How well do first-principles methods describe horváthite-(Y) (NaY(CO3)F2)?

Volume
- calculated, r2SCAN meta-GGA: 12.56 Å³/atom
- expt.: 12.57 Å³/atom (diffraction)